Calculations on rocksalt CaO (space group Fm-3m) with r²SCAN yield a volume per atom of 13.9 Å^3/atom. As measured, it has a volume of 13.95 Å³/atom (298 K, diffraction).
With EAM (force field), we obtain for hcp Mg (biaxially strained by +1.5% in the (0001) plane) a volume per atom of 23.6 Å^3/atom. In experiments on unstrained Mg (P63/mmc), the volume is 23.24 Å³/atom (diffraction).
With PET-OMAD-S (machine-learned potential), we obtain for Ga2AlN3 (space group P3m1) (biaxially strained by +1% in the (0001) plane) a volume per atom of 11.3 Å^3/atom.
Calculations on c-BN with r²SCAN+rVV10 yield a volume per atom of 5.9 Å^3/atom. In experiments on BN (F-43m), the volume is 5.91 Å³/atom (diffraction).
With rSCAN, we obtain for AlPb3 (space group Pm-3m) a volume per atom of 28.5 Å^3/atom.
Calculations on delafossite CuScO2 (space group R-3m) with GGA-PBEsol yield a volume per atom of 12.6 Å^3/atom. Measurements on CuScO2 (R-3m) find a volume of 12.75 Å³/atom (diffraction).
With GGA-PBE, we obtain for ordered HgTe0.5S0.5 (space group P-4m2) a volume per atom of 31.7 Å^3/atom.
Calculations on cubic ZnTe (biaxially strained by -1.5% in the (110) plane) with GGA-PBEsol yield a volume per atom of 27.4 Å^3/atom. As measured, unstrained ZnTe (F-43m) has a volume of 28.08 Å³/atom (diffraction).
With GGA-PBE, we obtain for WTiC2 (space group P-4m2) a volume per atom of 13.0 Å^3/atom.
With GGA-PBEsol, we obtain for Al2SbP (space group P3m1) a volume per atom of 24.6 Å^3/atom.
Calculations on cubic Rb2Se (1 GPa) with GGA-PBEsol yield a volume per atom of 39.5 Å^3/atom. When Rb2Se (Fm-3m) at ambient pressure is measured, the volume is 42.97 Å³/atom (diffraction).
Calculations on WRuSi (space group F-43m) with MACE-MPA-0 (machine-learned potential) yield a volume per atom of 16.7 Å^3/atom.